DFT results

## ReLa<sub>2</sub>O<sub>5</sub> (P4/n)
GGA-PBEsol results
K<sub>0</sub>: 132 GPa

## Hf<sub>3</sub>CN<sub>2</sub> (C2/m), C2/m chemical order, 44% hetero-pairs
r2SCAN meta-GGA results
ΔH<sub>f</sub>: -1.78 eV per atom

## AlBaSiH (P3m1), biaxially strained by +0.5% in the (0001) plane
revPBE results
average electron effective mass: 0.28 m₀

## CuSbS2 (C2/c)
PET-OMAD-S (machine-learned potential) results
minimum optical phonon frequency ω<sub>min</sub> at the Γ point (imaginary modes negative): -51.37 cm⁻¹

## RuCo3Si4 (R3), -1.5% uniaxial strain along [1-100]
SevenNet-0 (machine-learned potential) results
average volume per atom: 11.4 Å3/atom

## TaFeO<sub>2</sub>Se<sub>2</sub> (P2/m)
LAK results
electronic DOS in a window of about ±0.4 eV centered on the Fermi energy: 0.384 states/eV per atom
largest local magnetic moment (spin contribution): 3.530 μ_B

## zirconium oxide sulfide (I-4m2)
GGA-PBE results
directionally averaged hole effective mass (harmonic mean): 0.806 m₀

## Sc5Al2N7 (R-3m)
PET-OMAD-S+D3(BJ) (machine-learned potential) results
ΔH<sub>f</sub>: -1.97 eV per atom

## PbGe<sub>2</sub>ZrTe<sub>5</sub> (P3m1)
DFT-LDA results
remark: doubtful: it includes the strain energy of another functional's geometry
ΔH<sub>f</sub>: -0.34 eV per atom

## rhombohedral tetraaluminium tricarbide, biaxially strained by +3% in the (0001) plane
GGA-PBEsol results
minimum optical phonon frequency ω<sub>min</sub> at the Γ point (imaginary modes negative): 169.8 cm⁻¹
average high-frequency dielectric constant: 8.388
n<sub>avg</sub> (long-wavelength limit, mean over directions): 2.896
expt.: unstrained Al4C3 (hexagonal, R-3m): refractive index = 2.7 (at 589 nm)

## Pb2ZrTiO6 (I4/m)
GGA-PBE results
remark: doubtful
average electron effective mass: 0.82 m₀

## Hg<sub>2</sub>STe (P-4m2), cell parameters taken from Cd<sub>2</sub>STe
Stillinger-Weber (force field) results
remark: without LO-TO splitting
highest-frequency Γ mode without LO–TO splitting: 332 cm⁻¹

## MoTiC (P3m1)
GGA-PBEsol results
average volume per atom: 12.4 Å3/atom

## B1 yttrium monoarsenide
GGA-PBEsol results
electronic DOS in a window of about ±0.2 eV centered on the Fermi energy: 0.116 states/eV per atom

## Sn<sub>2</sub>Ge<sub>2</sub>SeS<sub>2</sub>Te (Pm), Pm chemical order, 44% hetero-pairs
MACE-MPA-0 (machine-learned potential) results
total energy with respect to the Pm configuration with 67% unlike-atom pairs: 7.054 meV/atom

## TiTaWCo9 (P4mm)
SevenNet-0 (machine-learned potential) results
K<sub>0</sub>: 210 GPa

## ZnBeSeTe (Pmm2), biaxially strained by +3.6% in the (100) plane
PBE+D3(BJ) results
remark: doubtful
average high-frequency dielectric constant: 6.883

## monoclinic silver antimony disulfide (C2/c), uniaxial strain ∥ [001]: -1.5%
r2SCAN meta-GGA results
lattice parameter along the a axis: 12.83 angstrom
cell length b: 4.652 angstrom
c lattice constant: 13.06 angstrom
density: 5.060 g/cm3
average distance from each atom to its closest neighbor: 2.454 angstrom
minimum distance from Ag to its nearest neighbors: 2.388 angstrom
expt.: AgSbS2 (C2/c): a = 12.859, c = 13.227 Å (295 K, powder XRD, on the paper's own axes); unstrained AgSbS2 (miargyrite, C2/c): density = 5.26 g/cm³

## PtCr<sub>3</sub>SeTe<sub>3</sub> (P3m1)
revTPSS results
remark: doubtful: it includes the strain energy of another functional's geometry
ΔH<sub>f</sub>: -0.05 eV per atom

## AgH<sub>4</sub>AsO<sub>4</sub> (P2/m)
PBE0@PBE results
computed lowest direct bandgap: 3.877 eV

## NiIrRu (I4mm)
PET-OMat-S (machine-learned potential) results
remark: without LO-TO splitting
highest-frequency Γ mode without LO–TO splitting: 251 cm⁻¹

## SnSi<sub>3</sub>O<sub>8</sub> (P3m1)
RPBE results
remark: doubtful: it includes the strain energy of another functional's geometry
ΔH<sub>f</sub>: -2.20 eV per atom

## CoPd (C2/m)
GGA-PBEsol results
electronic DOS in a window of about ±0.2 eV centered on the Fermi energy: 1.196 states/eV per atom
mean Fermi velocity ⟨v<sub>F</sub>⟩: 2.602 10⁵ m/s
near-E<sub>F</sub> spin polarization: -77.51 %
largest local magnetic moment (spin contribution): 1.966 μ_B
expt.: CoPd (phase not stated): ordered moment = 1.97 μB (for Co, neutron diffraction)

## Al<sub>4</sub>CuRh (I422), uniaxial strain ∥ [001]: +1%
BLYP results
remark: doubtful: the k-mesh, or the interpolation on it, may be too coarse
electronic DOS in a window of about ±0.2 eV centered on the Fermi energy: 0.391 states/eV per atom

## B<sub>3</sub>NP<sub>2</sub> (P3m1)
GGA-PBEsol results
minimum optical phonon frequency ω<sub>min</sub> at the Γ point (imaginary modes negative): 199.2 cm⁻¹

## CsCl-type nickel monosilicide
RPBE results
remark: doubtful: it includes the strain energy of another functional's geometry
ΔH<sub>f</sub>: -0.25 eV per atom
expt.: NiSi (Pnma): formation enthalpy = -85.9 kJ/mol, or -0.445 eV/atom

## scandium orthoaluminate (R32), at 4 GPa
rigid-ion Morse (force field) results
average volume per atom: 9.9 Å3/atom
expt.: ScAlO3 (Pnma) at ambient pressure: volume = 9.30 Å³/atom (293 K, diffraction)

## Ga<sub>2</sub>PdLa (Cmmm)
GGA-PBE results
ΔH<sub>f</sub>: -0.76 eV per atom

## Ge<sub>5</sub>Si<sub>3</sub> (P3m1), uniaxial strain ∥ [0001]: -2.4%
Tersoff (force field) results
strain energy E<sub>s</sub>: 6.330 meV/atom
σ<sub>uniaxial</sub> (tensile > 0): -3.919 GPa

## Ruddlesden–Popper SRO327 (I4/mmm), uniaxial strain ∥ [001]: -3.6%
MACE-MPA-0 (machine-learned potential) results
strain energy E<sub>s</sub>: 7.424 meV/atom
σ<sub>uniaxial</sub> (tensile > 0): -4.914 GPa

## GaIn<sub>3</sub>P<sub>4</sub> (Cmmm)
GGA-PBEsol results
minimum optical phonon frequency ω<sub>min</sub> at the Γ point (imaginary modes negative): 48.54 cm⁻¹

## GeSi<sub>3</sub> (Pmc2<sub>1</sub>)
GGA-PBEsol results
average volume per atom: 20.6 Å3/atom